Computed values

DFT (r2SCAN) run on LuY₂Mg₃N₃O₃ in C2/m finished: volume = 12 Å^3/atom
SevenNet-l3i5 (machine-learned potential) run on CuAu₇ in I4/mmm (remark: without LO-TO splitting) finished: highest Γ-point phonon frequency = 140 cm^-1
HSE12s run on Sc4Hf2TlIn in P4/mmm, -0.75% biaxial strain in the (001) plane finished: density of states within about 0.4 eV of the Fermi energy = 0.813 states/eV per atom, energy difference ΔE with respect to the unstrained lattice = 0.623 meV/atom, mean in-plane stress (negative in compression) = -0.453 GPa
MACE-MPA-0 (machine-learned potential) run on CuCs₂Te₂ in C2/m finished: volume = 40 Å^3/atom
DFT (r2SCAN) run on Cu2AgSn6 in C2/m finished: ρ = 7.683 g cm⁻³, mean nearest-neighbour distance = 2.760 Å, lattice parameter a = 12.90 Å, b-axis length = 4.229 Å, c = 9.271 Å, β (conventional cell) = 126.0 degrees
hybrid DFT (HSE06) run on B-Ta₂O₅ finished: volume = 12 Å^3/atom [experiment: Ta2O5 (Pmmm): volume 12.73 Å³/atom (diffraction)]
SG4 run on Ag₃AsO₄ in P-43n, pressure: 8 GPa finished: volume = 13 Å^3/atom [experiment: Ag3AsO4 (P-43n) at ambient pressure: volume 14.31 Å³/atom (diffraction)]
DFT (PBEsol) run on Mg₂C₃ in Pnnm, pressure: 3 GPa finished: onset energy of strong light absorption (abs. coeff. 10/μm) = 2.953 eV, spectral reflectance at 589 nm = 23.99 %, optical constant n at 589 nm = 2.920, optical extinction coefficient at a wavelength of 589 nm = 0.000, optical constant n at 193 nm = 1.767, optical extinction coefficient at a wavelength of 193 nm = 0.780